With HSE06, we obtain for beryllium mercury zinc sulfide (Be3Hg2ZnS6) [P3m1, no. 156] (-1.2% biaxial strain parallel to (0001)) a calculated E_g (direct) of 0.953 eV. Calculations on As2TlO4F [C2/m] with r²SCAN (remark: doubtful: it relaxed to a cell whose proportions differ from the given one's by over 8%) yield a calculated E_g (direct) of 1.190 eV. Experiment gives Zn0.8Mg0.2O (alloy, Fm-3m) a smallest direct gap of 4.73 eV (film, abstract says band gap). With MS-PBEl, we obtain for MgZn4O5 [I-4m2] a calculated E_g (direct) of 1.217 eV. As measured, unstrained PbTe (rocksalt, Fm-3m) has a smallest direct gap of 0.32 eV (300 K). With revTPSS, we obtain for PbTe [P63/mmc] (+1.2% biaxial strain in the (11-20) plane) (remark: doubtful: the gap is so narrow that the bands may be crossed or inverted) a calculated E_g (direct) of 0.264 eV. Calculations on alpha-BeI2 with DD-PBE0 yield a calculated E_g (direct) of 5.814 eV. In the lab, MgO (rock-salt, Fm-3m) shows a band gap of 8.0 eV (approximate value). With DD-RSH-CAM, we obtain for magnesium oxide (MgO) [P63/m, no. 176] a calculated E_g (direct) of 7.380 eV. With SCAN0, we obtain for Be3CdTe4 [P-43m] (on the lattice of Be3ZnTe4) a calculated E_g (direct) of 3.331 eV. With SCAN0, we obtain for sodium tin fluoride (Na2SnF6) [P-31m, no. 162] a calculated E_g (direct) of 9.041 eV. With TASK, we obtain for TiRuAl2 [F-43m] a calculated E_g (direct) of 0.863 eV. Calculations on La3O4I [P4/mmm, no. 123] with HSE06 yield a calculated E_g (direct) of 4.038 eV. With B3LYP, we obtain for BiSb3O8 [C2] (+3% biaxial strain in the (001) plane, other dimensions held) a calculated E_g (direct) of 3.959 eV. Calculations on AgYCaSrSe4 [P2/m, no. 10] (+1.6% biaxial strain parallel to (001)) with AM05 yield a calculated E_g (direct) of 1.399 eV. With HSE06, we obtain for Ge3Sn2S3Se2 [R3m, no. 160] (at 2 gigapascals) a calculated E_g (direct) of 0.394 eV. With HSE06, we obtain for lithium strontium titanium oxide (Li2SrTiO4) [I-42m, no. 121] a calculated E_g (direct) of 6.580 eV and a direction-averaged hole mass m_h (harmonic mean) of 2.742 m_0. Calculations on Cu4Hg2SiGeS8 [Pm] (-1% uniaxial strain along [100]) with WC yield a calculated E_g (direct) of 0.537 eV. With BEEF-vdW, we obtain for CS14 [R-3m, no. 166] (at 3 gigapascals) a calculated E_g (direct) of 2.489 eV.